DFT results

* Zn<sub>5</sub>TeSe<sub>4</sub> (space group R3m, no. 160): r²SCAN V/N 23.9 Å3/atom
* TiNb5C4 (space group C2/m): r²SCAN V/N 12.9 Å3/atom
* Gd<sub>x</sub>Er<sub>1−x</sub>PdSi (x = 0.75) (space group Pmmn, no. 59), disordered solid solution: r²SCAN V/N 18.9 Å3/atom
* Ge<sub>x</sub>Hg<sub>1−x</sub>Te (x = 0.867) (space group R3m, no. 160), disordered solid solution: r2SCAN+rVV10 V/N 27.3 Å3/atom
* Sc<sub>x</sub>Y<sub>1−x</sub>AlO<sub>3</sub> (x = 0.125) (space group Pnma, no. 62), disordered solid solution: r²SCAN V/N 10.1 Å3/atom
* CuAu-ordered Ga<sub>2</sub>AsP: r²SCAN V/N 21.4 Å3/atom
* ZnGe0.893Si0.107As2 (space group I-42d), random alloy: r²SCAN V/N 22.4 Å3/atom
* BaCu<sub>6</sub>As<sub>2</sub> (space group P4/mmm, no. 123): r²SCAN V/N 16.9 Å3/atom
* Nb<sub>3</sub>Te<sub>3</sub>S (space group P6<sub>3</sub>/m, no. 176), disordered solid solution: r2SCAN+rVV10 V/N 24.4 Å3/atom
* Sr2CuFeO3S (space group P4/nmm): r²SCAN V/N 14.8 Å3/atom
* tetragonal PbTiO<sub>3</sub>: r²SCAN V/N 13.2 Å3/atom [experiment: volume 12.68 Å³/atom (298 K, diffraction)]
* YTi0.5Mn0.5O3 (space group Pnma), random alloy: r2SCAN+U V/N 11.8 Å3/atom